Crystal & Symmetry & Case & measured & Theory & Remark & Theoretical bandgap energy [eV] \\
\hline
ScAl4As3Se3 & Pmm2 & - & - & RS-DDH & - & 1.7 \\
ReO3 & P6/mmm & (10-10) surface, 12.3 Å film & bulk ReO3 (Pm-3m): band gap = 0 eV (metallic, no gap) & HSE & - & 0.0 \\
CdCu$_{2}$GeS$_{3}$Se & No. 8 & - & - & HSE03 & - & 1.3 \\
ordered Ga$_{0.4}$Al$_{0.6}$N & No. 139 & (001) facet, 10.3 Å thin film & Ga0.4Al0.6N (alloy, wurtzite, P63mc): band gap = 4.72 eV (film, 295 K, optical transmission) & r²SCAN & - & 3.1 \\
Pd$_{2}$YSi & No. 62 & (100) facet, 10.9 Å thin film & - & HSE & - & 0.0 \\
SrBaLi$_{2}$Sb$_{2}$ & No. 164 & - & - & TASK & - & 1.8 \\
Rb$_{2}$TeAt$_{6}$ & No. 87 & - & - & HSEsol & - & 1.6 \\
Pt4Sn3GeSe4 & P1 & - & - & DFT-LDA & doubtful: the gap is so narrow that the bands may be crossed or inverted & 0.1 \\
gallium tantalate (GaTaO$_{4}$) & No. 12 & (001) facet, 19.1 Å thin film & bulk GaTaO4 (P2/c): band gap = 4.61 eV (powder, diffuse reflectance) & SOGGA & - & 3.6 \\
MoV$_{3}$ & - & (100) film, thickness ≈ 9 Å, indexed as {100} in the underlying cubic cell & - & HISS & - & 0.0 \\
MgCu2GeSe4 & I-42m & (100) surface, 14.3 Å film & - & HSE & - & 1.5 \\
LuYCl$_{6}$ & No. 225 & - & - & HSE06@PBE & - & 5.7 \\
Zn$_{2}$Ge$_{3}$O$_{8}$ & No. 12 & (100) facet, 9.6 Å thin film & - & HISS & - & 5.6 \\
ordered GaAs$_{0.5}$Sb$_{0.5}$ & No. 31 & (110) facet, 8.1 Å thin film & bulk GaAs0.5Sb0.5 (alloy, F-43m): band gap = 0.81 eV & HISS & - & 1.3 \\
Ag$_{2}$CaBaTe$_{2}$F$_{2}$ & No. 99 & - & - & DD-r²SCANH & - & 2.5 \\
SrHN & No. 107 & (110) facet, 7.9 Å thin film & - & rev-vdW-DF2 & doubtful: the cell's symmetry or starting geometry may have kept it from a lower structure & 0.5 \\